HSE06 predicts that Cu₂AuGaSe₄ (I4̄2m) (+2% biaxial strain in the (100) plane) (remark: doubtful: the average over energy may be far from the value at the Fermi level itself, and can even change the other way) has a density of states within about 0.2 eV of the Fermi level of 0.466 states/eV per atom.
AFQMC predicts that SnSSe (Ima2) (Ima2 order with 57% unlike pairs) has a cohesive energy of 3.365 eV/atom.
rev-vdW-DF2 gives La₂CI₂ (P3̄m1) (remark: doubtful: the gap is so narrow that the bands may be inverted) a mean electron mass of 0.48 m_e.
r²SCAN predicts that PdNi6Au3Sn2 (P-3m1) has an energy of formation of 0.0 eV/atom.
r²SCAN predicts that HgGeTeO6 (P312) (remark: doubtful: two programs disagree under PBEsol) has a calculated smallest direct gap of 2.024 eV.
r²SCAN gives CoPtCu₆ (P6̄m2) a transverse speed of sound in a polycrystal of 2.168 km/s and an elastic Debye temperature of 317.1 K.
r2SCAN0 gives Cd₃Mg₅S₄Se₄ (P3m1) a calculated smallest direct gap of 3.298 eV.
PET-OMat-S (machine-learned potential) predicts that BaNiGa₂ (Cmcm) has a volume of 23 Å³/atom.
r²SCAN gives UVC₂ (Pnma) (+1.5% uniaxial strain along [001]) a longest distance from C to its first shell of neighbours of 2.448 Å and a mean transverse strain of -0.444 %.
r²SCAN predicts that Be₃Hg₃SeTe₅ (P3m1) (+2% uniaxial strain along [0001]) has a volume of 28 Å³/atom.
MACE-MPA-0 (machine-learned potential) predicts that Re5Ga (Cmmm) (remark: without LO-TO splitting) has a top optical phonon of 176 cm-1.
Experiment gives MnS (α, Fm-3m) an ordered moment of 5 μB (for Mn, 4.2 K). LAK gives MnS (Cmc21) a largest spin moment on one atom of 4.217 μB.
PET-OMat-S (machine-learned potential) gives Sn₃GeTe₄ (Cmmm) a volume of 31 Å³/atom.
PBEsol+DMFT gives YNi₂B₂ (Fddd) a largest lasting moment of a d shell in the paramagnet of 0.027 μB, a largest instantaneous moment of a d shell of 1.067 μB and a mass enhancement of the quasiparticles of 1.098.
HSE06 gives Ga₂AlB₂As₅ (Cm) (-0.5% biaxial strain in the (010) plane) a calculated smallest direct gap of 1.225 eV.
PET-OMat-S (machine-learned potential) gives TaPd2Au (I4/mmm) (on the lattice of TaPd2Cu) an elastic constant C44 of 129.5 GPa, a Poisson's ratio (Hill average) of 0.352, a longitudinal speed of sound in a polycrystal of 5.032 km/s, a transverse speed of sound in a polycrystal of 2.403 km/s and an elastic Debye temperature of 327.1 K.
HSEsol gives LiYbTe2 (R-3m) a lowest optical phonon at the zone centre (negative if imaginary) of 96.98 cm⁻¹.
r²SCAN gives AlTaO₄ (Cmc2₁) an energy of formation of -3.0 eV/atom.
PBEsol gives Li2MgSiTe4 (I-4) a density of 3.970 g/cm³, a mean distance to the nearest neighbour of 2.613 Å, a lattice constant a of 6.391 Å, a lattice constant c of 11.81 Å and a mean distance from the Si site to its 4 nearest neighbours of 2.522 Å.
PET-OMat-S (machine-learned potential) gives Fe₅Pb (P3̄m1) an energy of formation of 0.3 eV/atom.
MACE-MPA-0+D3(BJ) (machine-learned potential) gives AsOF (Cc) (at 4 GPa) a volume of 15 Å³/atom.
Experiment gives MgZn2O3 (alloy, P63mc) a band gap of 3.99 eV (film, optical transmission). GW (G0W0@PBEsol) predicts that MgZn₂O₃ (I4̄m2) (+1% biaxial strain in the (110) plane) has a calculated band gap of 2.9 eV.
PBEsol gives Zr₅Co₂SiGe₃ (P3m1) a density of 6.819 g/cm³, a mean distance to the nearest neighbour of 2.640 Å, a lattice constant a of 4.306 Å, a lattice constant c of 12.43 Å and a mean distance from the Zr site to its first shell of neighbours of 3.004 Å.
r2SCANh gives Sn₂PtS₄Se₂ (C2/m) a calculated band gap of 1.2 eV.
HSE06@PBE predicts that MoWO₆ (P4mm) (-1% biaxial strain in the (001) plane) has a calculated band gap of 1.8 eV.
In the lab, GaAs (F-43m) shows a volume of 22.59 Å³/atom (diffraction). GFN1-xTB (tight binding) predicts that SC16 GaAs (Pa-3) has a volume of 22 Å³/atom.
r²SCAN predicts that CsScH₂P₂O₈ (P2₁/c) (+3% uniaxial strain along [100]) (remark: without LO-TO splitting) has a top optical phonon of 3641 cm-1.
r²SCAN predicts that Hf₃NbCN₂ (Imm2) has a longest distance from C to its first shell of neighbours of 2.290 Å.
HLE17 gives SbF₃ (Ama2) a median energy of the optical transitions of 8.466 eV.
HSE12s predicts that MnSiAl₂ (I4/mmm) has a density of states within about 0.2 eV of the Fermi level of 0.310 states/eV per atom, a spin polarisation near the Fermi level of -0.40 % and a largest spin moment on one atom of 4.262 μB.
HSE06+D3(BJ) predicts that SbAs5S3Se6 (Cm) (+3% uniaxial strain along [100]) has a calculated band gap of 1.0 eV.
LDA predicts that H2CoO2 (P-3m1) has a net moment of 0.6 μB/atom.